AlSiCN (space group P3m1, trigonal) (+1.2% isotropic strain within the (0001) plane) was studied in r²SCAN, where its cell length a equals 3.128 Å, its length of lattice vector c equals 5.001 Å, its ρ equals 3.178 g/cm^3, its average nearest-neighbour interatomic distance equals 1.855 Å, its d_min(C–first shell) equals 1.888 Å and its longest C bond length in the first coordination shell equals 2.008 Å.

HfZrRu2Sn2 (space group P-4m2) was studied in PET-OMAD-S (machine-learned potential), where its polycrystalline shear modulus in the Voigt-Reuss-Hill approximation equals 23.30 GPa, its isotropic Young's modulus in the Voigt–Reuss–Hill (VRH) scheme equals 65.96 GPa, its elastic modulus C11 equals 161.1 GPa, its elastic modulus C12 equals 126.2 GPa, its elastic modulus C13 equals 102.3 GPa and its elastic modulus C33 equals 186.3 GPa.

In experiments on unstrained MgTe (P63mc), the volume is 32.42 Å³/atom (diffraction). wurtzite MgTe ([112̄0] axis strained uniaxially by -2%) was studied in LAK, where its volume equals 34.4 Å³/atom.

YFI₂ (space group P6₃/mmc, hexagonal) was studied in MS-B86bl, where its theoretical direct band gap equals 2.963 eV.

NiCuBi₂ (space group P3̄m1, trigonal) was studied in HSE06 (remark: without LO-TO splitting), where its maximum zone-center phonon frequency (no LO-TO splitting) equals 188 1/cm.

PbCdSSe (space group P3m1, trigonal) was studied in PBEsol, where its ε_s equals 20.8.

Within HSE06, NbWMo₄ (space group Cmmm, orthorhombic) (remark: without LO-TO splitting) is found to have a maximum zone-center phonon frequency (no LO-TO splitting) of 292 1/cm.

K₂Ga₂S₂TeSe (space group Pm, monoclinic) was studied in r²SCAN, where its theoretical band-gap energy equals 1.34 eV.

Within HSE06, BaPtSn₂Si (space group I4mm, tetragonal) is found to have a density of electronic states g(E) within roughly 0.2 eV on either side of the Fermi level of 0.253 states/eV per atom.

Pt2CuZn (space group P4/mmm) was studied in r²SCAN, where its volume equals 13.8 Å³/atom.

KGaH₂ (space group Cmcm, orthorhombic) was studied in rSCAN, where its formation energy per atom equals -0.30 eV/atom.

Within LDA, Cs₂CdZrO₄ (space group I4̄, tetragonal) is found to have an elastic modulus C33 of 42.48 GPa, an elastic modulus C44 of 15.66 GPa, a Poisson's ratio (Hill) of 0.375, a polycrystalline longitudinal sound velocity of 3.505 km s⁻¹, a polycrystalline transverse sound velocity of 1.568 km s⁻¹ and a Debye characteristic temperature from elastic data of 192.3 K.

Within r²SCAN, Ga₄AlNAs₄ (space group R3m, rhombohedral) (remark: without LO-TO splitting) is found to have a maximum zone-center phonon frequency (no LO-TO splitting) of 695 1/cm.

Cd₃ZnS₂Te₂ (space group P3m1, trigonal) was studied in PET-MAD-S 1.6 (machine-learned potential), where its volume equals 28.4 Å³/atom.

Within r²SCAN, BaSiP₂O₈ (space group C2/m, monoclinic) (P = 6 GPa) is found to have an ε_s of 7.3.

Within mBJ, Al₆P₃As₂Sb (space group P4̄m2, tetragonal) is found to have a theoretical direct band gap of 1.587 eV.

Experiment gives CdO (rocksalt, Fm-3m) a highest zone-centre phonon of 262 cm⁻¹ (infrared measurements). CdO (space group P6₃/mmc, hexagonal) was studied in r²SCAN (remark: without LO-TO splitting), where its maximum zone-center phonon frequency (no LO-TO splitting) equals 386 1/cm.

Rb₃ClBr₂ (space group P3̄m1, trigonal) was studied in PBEsol, where its volume equals 38.4 Å³/atom.

Li2TlGaTe4 (space group I-4) (-1% uniaxial strain along [001]) was studied in r²SCAN, where its cell length a equals 6.468 Å, its length of lattice vector c equals 12.32 Å, its ρ equals 5.147 g/cm^3, its average nearest-neighbour interatomic distance equals 2.694 Å, its d_min(Te–first shell) equals 2.628 Å and its longest Te bond length in the first coordination shell equals 2.874 Å.

MgGe₄O₉ (space group C2, monoclinic) was studied in HSE06, where its formation energy per atom equals -1.78 eV/atom.

Within N12, pyrite-type SiN₂ (remark: without LO-TO splitting) is found to have a maximum zone-center phonon frequency (no LO-TO splitting) of 1023 1/cm.

Within r2SCAN+D3(BJ), ordered Zr₀.₅Ti₀.₅S₃ (space group Pm, monoclinic) is found to have a cell length a of 5.066 Å, a lattice parameter b of 3.518 Å, a length of lattice vector c of 8.893 Å, a ρ of 3.500 g/cm^3, an average nearest-neighbour interatomic distance of 2.290 Å and a lattice angle β of the conventional cell of 97.25 °.

As measured, unstrained YTaO4 (C2/c) has an optical gap of 5.0 eV (single crystal, absorption edge from Tauc plots of polarized transmittance). M'-type YTaO₄ (+3% [010]/[100] shear strain) was studied in sX-LDA, where its theoretical direct band gap equals 5.728 eV.

Within PBE0-1/3, ordered Si₀.₅Ge₀.₅ (space group P6₃mc, hexagonal) (+1% isotropic strain within the (101̄0) plane) is found to have a theoretical direct band gap of 2.375 eV, a strain energy of 2.753 meV atom⁻¹ and an avg. in-plane stress (+ = tension) of 2.053 GPa.

Ga₂AlSb₂As (space group Imm2, orthorhombic) was studied in PBEsol, where its formation energy per atom equals -0.19 eV/atom.

Au₂HgGeTe₄ (space group I4̄2m, tetragonal) was studied in PET-MAD-S 1.6 (machine-learned potential), where its lowest optical phonon frequency at Γ (imaginary shown as negative) equals 10.46 1/cm.

Mg₆HfO₈ (space group Fm3̄m, cubic) was studied in AM05, where its volume equals 10.7 Å³/atom.

As₂S₂Te (space group R3m, rhombohedral) was studied in r2SCAN+rVV10, where its m_h* (harmonic average over directions) equals 0.407 m0.

Within PET-OMAD-S (machine-learned potential), W₃Zn₂CdIn₆ (space group Fmmm, orthorhombic) is found to have a lowest optical phonon frequency at Γ (imaginary shown as negative) of 52.93 1/cm.

Within PET-OMAD-S (machine-learned potential), YAuZnIn (space group F-43m) (remark: without LO-TO splitting) is found to have a maximum zone-center phonon frequency (no LO-TO splitting) of 162 1/cm.

LaPt₃Zn₂ (space group P6/mmm, hexagonal) was studied in SevenNet-0 (machine-learned potential), where its elastic modulus C44 equals 28.85 GPa, its Poisson's ratio (Hill) equals 0.390, its polycrystalline longitudinal sound velocity equals 3.973 km s⁻¹, its polycrystalline transverse sound velocity equals 1.685 km s⁻¹ and its Debye characteristic temperature from elastic data equals 214.5 K.

Within r²SCAN, Ca₂La₂CuAgP₄ (space group Cm, monoclinic) is found to have a formation energy per atom of -1.19 eV/atom.